| formula | symmetry | theory | volume per atom [Å³ per atom] | measured |
|---|---|---|---|---|
| alpha-gallium | - | LDA | 18.7 | volume 19.47 Å³/atom (diffraction) |
| Y$_{2}$CaSe$_{4}$ | Fd-3m, #227 | PBEsol | 29.8 | - |
| zinc-blende CdSe | F-43m | PBEsol | 28.2 | CdSe (P63mc): volume 28.05 Å³/atom (diffraction) |
| ordered Cd$_{0.5}$Zn$_{0.5}$Se$_{0.5}$Te$_{0.5}$ | P3m1, #156 | PET-OMAD-S+D3(BJ) (machine-learned potential) | 27.1 | - |
| lanthanum titanium trioxide | R-3c, #167 | MACE-MPA-0 (machine-learned potential) | 12.5 | LaTiO3 (Pm-3m): volume 12.05 Å³/atom (diffraction) |
| Al$_{2}$GaP$_{3}$ | Cmc2$_{1}$, #36 | PBEsol | 20.6 | - |
| monoclinic silver carbonate | - | r2SCAN | 12.5 | volume 12.57 Å³/atom (diffraction) |
| orthorhombic perovskite sodium tantalate | Pnma, #62 | r2SCAN | 11.7 | volume 12.54 Å³/atom (diffraction) |
| SnSi2Ge5 | P-42m | PET-MAD-S 1.6 (machine-learned potential) | 23.5 | - |
| ordered Al$_{1.5}$In$_{0.5}$CO | P3m1, #156 | PBEsol | 12.4 | - |
| In$_{4}$Ga$_{3}$BAl$_{2}$Sb$_{10}$ | C2, #5 | PET-OMat-S (machine-learned potential) | 31.1 | - |
| ScGaAl2P4 | Pm | r2SCAN | 21.7 | - |
| CoAg | P-6m2, #187 | PBE | 14.6 | - |
| AlN | Fm-3m | r2SCAN+D3(BJ) | 8.1 | AlN (P63mc): volume 10.43 Å³/atom (diffraction) |
| A15 Nb3Pt | Pm-3n | PET-OMAD-S (machine-learned potential) | 16.9 | volume 16.96 Å³/atom (diffraction) |
| CuNi3I8 | C2/m | PBE+D3(BJ) | 27.9 | - |